{"compound": "BaSr2GaO4F", "space_group": "I4/mcm", "method": "DFT (r2SCAN)", "non-SOC r2SCAN band gap [eV]": 4.78}
{"compound": "SrPtPoO6", "space_group": "P312", "method": "DFT (r2SCAN)", "non-SOC r2SCAN band gap [eV]": 1.30}
{"compound": "orthorhombic InOF", "space_group": "Pmmn, no. 59", "method": "DFT (r2SCAN)", "non-SOC r2SCAN band gap [eV]": 2.13}
{"compound": "triclinic SrBi6O4(PO4)4", "space_group": "P-1, no. 2", "method": "DFT (r2SCAN)", "non-SOC r2SCAN band gap [eV]": 4.15}
{"compound": "MgZnW2N4", "space_group": "P-3m1", "method": "DFT (r2SCAN)", "non-SOC r2SCAN band gap [eV]": 0.95}
{"compound": "rhombohedral Li3Tl3CdBr8", "space_group": "R-3m, no. 166", "method": "DFT (r2SCAN)", "non-SOC r2SCAN band gap [eV]": 2.34}
{"compound": "orthorhombic BaSbO(BO3)", "space_group": "Pnma, no. 62", "method": "DFT (r2SCAN)", "non-SOC r2SCAN band gap [eV]": 4.08}
{"compound": "hexagonal WS2", "space_group": "P-6m2, no. 187", "method": "DFT (r2SCAN)", "non-SOC r2SCAN band gap [eV]": 1.52, "expt.": "WS2 (P-6m2): optical gap 2.0 eV (film, 1 layer, photoluminescence)"}
{"compound": "monoclinic Na2CeGeTe4", "space_group": "P2/m, no. 10", "method": "DFT (r2SCAN)", "non-SOC r2SCAN band gap [eV]": 0.36}
{"compound": "monoclinic Rb3LaF6", "space_group": "C2/m, no. 12", "method": "DFT (r2SCAN)", "non-SOC r2SCAN band gap [eV]": 6.57}
{"compound": "orthorhombic ordered Mg0.5Cd0.5Te0.5Se0.5", "space_group": "I212121, no. 24", "method": "DFT (r2SCAN)", "non-SOC r2SCAN band gap [eV]": 1.85}
{"compound": "monoclinic Rb6InP3S14", "space_group": "C2/c, no. 15", "method": "DFT (r2SCAN)", "non-SOC r2SCAN band gap [eV]": 2.42}
{"compound": "monoclinic C4H12AlLi", "space_group": "P21/c, no. 14", "method": "DFT (r2SCAN)", "non-SOC r2SCAN band gap [eV]": 5.01}
{"compound": "tetragonal Na2LiBe2F7", "space_group": "P-421m, no. 113", "method": "DFT (r2SCAN)", "non-SOC r2SCAN band gap [eV]": 8.04}
{"compound": "C11H13BrN2O2S2", "space_group": "P-1", "method": "DFT (r2SCAN)", "non-SOC r2SCAN band gap [eV]": 2.28}
{"compound": "alpha-NaVO3", "space_group": "C2/c", "method": "DFT (r2SCAN)", "non-SOC r2SCAN band gap [eV]": 3.62, "expt.": "band gap 3.1 eV (powder, 295 K, diffuse reflectance)"}
{"compound": "C10H16N6S", "space_group": "P-1", "method": "DFT (r2SCAN)", "non-SOC r2SCAN band gap [eV]": 2.80}
{"compound": "triclinic C9H9ClCuN5", "space_group": "P-1, no. 2", "method": "DFT (r2SCAN)", "non-SOC r2SCAN band gap [eV]": 2.60}
{"compound": "orthorhombic Sr2PN3", "space_group": "Cmcm, no. 63", "method": "DFT (r2SCAN)", "non-SOC r2SCAN band gap [eV]": 2.07}
{"compound": "triclinic LaCuW2O8", "space_group": "P-1, no. 2", "method": "DFT (r2SCAN)", "non-SOC r2SCAN band gap [eV]": 1.58}
{"compound": "monoclinic KHBr3", "space_group": "P21/c, no. 14", "method": "DFT (r2SCAN)", "non-SOC r2SCAN band gap [eV]": 0.05}
{"compound": "Cd2ScSbO6", "space_group": "R3", "method": "DFT (r2SCAN)", "non-SOC r2SCAN band gap [eV]": 2.64}
{"compound": "Na3InF6", "space_group": "R-3", "method": "DFT (r2SCAN)", "non-SOC r2SCAN band gap [eV]": 6.23}
{"compound": "triclinic IrSi3As2", "space_group": "P1, no. 1", "method": "DFT (r2SCAN)", "non-SOC r2SCAN band gap [eV]": 0.64}